DFT results

Within HSE06, SbOBr (antimonyl bromide) (Pnma, No. 62) is found to have a calculated direct gap Eg^dir of 2.62 eV. LiBO2 (lithium metaborate) (Pna21, No. 33) was studied in HSE06, where its calculated direct gap Eg^dir equals 10.40 eV. As measured, LiBO2 (P21/c) has an optical gap of 7.56 eV (vacuum-UV transmission cutoff).